r2SCAN run on cubic UCo in I213 finished: calculated density = 16.09 g cm⁻³, energy above the convex hull of competing phases = -66 meV/atom, atomisation energy per atom = 5.22 eV atom⁻¹, DOS at the Fermi level = 0.84 per eV per atom [expt.: density 15.37 g/cm³ (body-centered cubic)]
r2SCAN+rVV10 run on tetragonal Ag2MgGeSe4 in I-4 finished: volume per atom = 25 Å^3/atom
r2SCAN, harmonic run on orthorhombic CaGaP in Pnma finished: softest optical mode frequency at the Γ point (r2SCAN, negative for an unstable mode) = -35 1/cm, highest optical phonon frequency at the Gamma point calculated with r2SCAN without LO/TO splitting = 341 1/cm, lowest wavenumber of the cell-doubling phonons calculated with r2SCAN (negative if imaginary) = 45 1/cm, phonon ω_min (r2SCAN, negative if imaginary, else 0) = -35 1/cm, highest phonon frequency calculated with r2SCAN = 347 1/cm
r2SCAN+rVV10 run on tetragonal Y5InTe4 in I4/m finished: bulk modulus K = 63 GPa
an optimally tuned hybrid run on monoclinic Cs2RbErO3 in C2/m (remark: 4f levels left out) finished: calculated band gap = 4.7 eV
r2SCAN+rVV10 run on tetragonal Al2BiSb in P-4m2, (100) surface plane finished: surface energy = 0.7 J/m²
r2SCAN run on tetragonal Hf2Zn in I4/mmm finished: calculated density = 11.98 g cm⁻³, energy above the convex hull of competing phases = -14 meV/atom, atomisation energy per atom = 4.93 eV atom⁻¹, DOS at the Fermi level = 0.67 per eV per atom
G0W0@r2SCAN run on orthorhombic ordered Sc0.25Al0.75N in Amm2 finished: calculated smallest direct gap from G0W0 with spin-orbit coupling = 5.00 eV, calculated offset of the smallest direct gap above the band gap in G0W0 with SOC = 0.40 eV
HSE06 run on tetragonal Cu3Ga3SiSe8 in P-4, temperature: 300 finished: BTE-predicted c-direction phonon thermal conductivity κph at 300 K in HSE06 = 5.88 W/mK
HSE06 run on scheelite-type praseodymium orthovanadate (remark: 4f levels left out) finished: calculated min. direct gap = 4.71 eV [expt.: PrVO4 (I41/amd): band gap 3.06 eV (optical absorption)]
a photodiode's simulation (drift-diffusion, with HSE06's gap and AMSET on r2SCAN's bands) run on MgZn3Te4 in I-42m (remark: for evenly absorbed light, since the calculation absorbs none) finished: photodetector bandwidth = 24.65 GHz, saturation current density J_sat = 5957.4 A/cm²
r2SCANh run on monoclinic Dy2MnPdO6 in P21/c (remark: 4f levels left out) finished: calculated band gap = 2.0 eV
r2SCAN run on tetragonal Y2Pd2In in P4/mbm finished: calculated density = 7.63 g cm⁻³, energy above the convex hull of competing phases = -12 meV/atom, atomisation energy per atom = 4.69 eV atom⁻¹, DOS at the Fermi level = 0.51 per eV per atom
r2SCAN run on L12 FeNi3 in Pm-3m, (221) surface plane finished: workfunction = 4.5 eV
r2SCAN, harmonic run on tetragonal NbNiSi2 in P4/nmm finished: highest phonon frequency calculated with r2SCAN = 426 1/cm, lowest wavenumber of the cell-doubling phonons calculated with r2SCAN (negative if imaginary) = 86 1/cm, edge wavenumber ratio ν_high/ν_low for the first gap in the r2SCAN lattice vibration spectrum (1 in the absence of a gap) = 1, harmonic vibrational heat capacity per unit volume at 298 K calculated with r2SCAN = 2.599 MJ/(m³·K)
r2SCAN+rVV10 run on cubic ordered GaSb0.875As0.125 in F-43m finished: magnetization M = 0.0 μ_B/atom
MPB, on r2SCAN with the gap of HSE06 run on ilmenite-type cadmium metagermanate finished: lower wavelength bound of a waveguide's anomalous-dispersion regime = 652 nm
r2SCAN run on umangite (Cu3Se2) finished: calculated density = 6.68 g cm⁻³, energy above the convex hull of competing phases = -29 meV/atom, atomisation energy per atom = 3.54 eV atom⁻¹, DOS at the Fermi level = 0.77 per eV per atom [expt.: density 6.604 g/cm³ (umangite, X-ray density)]
r2SCAN+DMFT at 600 K with U = 2.5 eV, J = 0.82 eV and a fixed double counting, paramagnetic, with an assumed rate for phonons run on D03-ordered triiron aluminide, u: 2.5, j: 0.82, double counting: fixed, bands: r2scan, kelvin: 600 finished: ρ (paramagnetic, DMFT, T = 600 K) = 193 uOhm cm, S(600 K) from paramagnetic DMFT = -34.6 uV/K
r2SCAN+rVV10 run on Ag2HgGeTe4 in I-4 finished: max. principal κL (300 K, BTE, r2SCAN) = 0.45 W/mK
r2SCAN run on hexagonal BaSi4O9 in P-6c2 finished: ΔEf = -3.1 eV atom⁻¹
r2SCAN run on NdGaC in C2/m (remark: 4f moments left out) finished: magnetization M = 0.0 μ_B/atom
HSE06 run on orthorhombic BaCaSn in Pnma finished: calculated band gap = 0.6 eV
Eliashberg theory (on r2SCAN's linear response, with PBEsol's spin-orbit correction) run on rhombohedral Sc2TlS in R-3m finished: Sommerfeld coefficient γ (r2SCAN, SOC-corrected where applicable) = 6.49 mJ/(mol K²), r2SCAN superconducting critical temperature from the anisotropic Eliashberg equations with any spin–orbit coupling (SOC) correction applied = 0.0 K, electron-phonon coupling strength = 0.34, Tc (isotropic Migdal–Eliashberg) = 0.0 K, λep⟨(ħω)²⟩ in r²SCAN, including any correction for spin–orbit coupling = 147 meV², α²F-weighted log-average phonon energy from r2SCAN, including any correction for SOC = 13.6 meV
r2SCAN run on orthorhombic RbGd2CuSe4 in Cmcm finished: ΔEf = -1.7 eV atom⁻¹
HSE06 run on Sc2GeTe4 in C2/m, temperature: 300 finished: lattice thermal conductivity (LTC) along the highest-LTC direction, HSE06-BTE, 300 K = 1.45 W/mK, Tr(κL)/3 of the isotope-pure crystal at 300 K from the phonon Boltzmann equation with HSE06 = 1.08 W/mK, relative contribution of four-phonon processes to the scattering of heat-carrying modes at 300 K, from the Boltzmann transport equation with HSE06 = 17.7 %, phonon MFP at 50% of cumulative κL at 300 K from the HSE06 Boltzmann transport equation = 11.6 nm, lattice thermal conductivity κa at 300 K (Boltzmann transport, HSE06 hybrid functional) = 0.77 W/mK, HSE06 phonon thermal conductivity in the b direction at 300 K from Boltzmann transport theory = 1.45 W/mK
Boltzmann transport at a constant relaxation time (r2SCAN's bands fitted to HSE06's, without spin-orbit coupling) run on trigonal Pb2Sb2Te4S in P-3m1, temperature: 600, bands: hse06, doping: 19 finished: S (ne = 10¹⁹ cm⁻³, T = 600 K, constant τ) = -367 uV/K, electron conductivity effective mass at 600 K and a carrier concentration of 10¹⁹ cm⁻³ = 0.21 mₑ, Nv*K* (n-type, 10¹⁹ cm⁻³, 600 K) = 8.6, peak thermoelectric power factor (PF) for electrons at 600 K with a constant relaxation time of 10 fs = 56.5 μW/(cm K²), (S²σ)_max for electron doping along the highest-PF axis (CRTA, τ = 10 fs, T = 600 K) = 58.3 μW/(cm K²), peak σS² along the most favorable axis relative to σS² along the least favorable axis at equal n-type doping (600 K) = 1.1
Boltzmann equation in r2SCAN+U run on monoclinic HfVO4 in P2/c, temperature: 300 finished: mean fractional linewidth ⟨Γ/ω⟩ at T = 300 K from the r2SCAN+U phonon Boltzmann equation = 1.89 %, wave-like tunneling fraction of the lattice thermal conductivity at 300 K from the Boltzmann transport equation with r2SCAN+U = 5.06 %
Meep, on PBEsol run on orthorhombic La7Sn3N2 in Cmmm, gap: HSE06 finished: mask-induced best-focus difference between two pitches = 14.0 nm, contrast for dense lines and spaces on the mask = 93.5 %
r2SCAN run on hexagonal HoPtSn in P-62m finished: bulk resistivity at room temperature = 31 uOhm cm
r2SCAN+U with the gap of HSE06, with independent particles run on monoclinic Ni2V4O9 in Cc, gap: HSE06, wavelength: 325, period: 89, width: 27, height: 134 finished: real part of the film's complex refractive index at 325 nm = 2.66, k (film, λ = 325 nm) = 0.27
Boltzmann equation in r2SCAN+U run on CsCrV2O7 in P2/c finished: wave-like tunneling fraction of the lattice thermal conductivity at 300 K from the Boltzmann transport equation with r2SCAN+U = 8.24 %, mean fractional linewidth ⟨Γ/ω⟩ at T = 300 K from the r2SCAN+U phonon Boltzmann equation = 1.56 %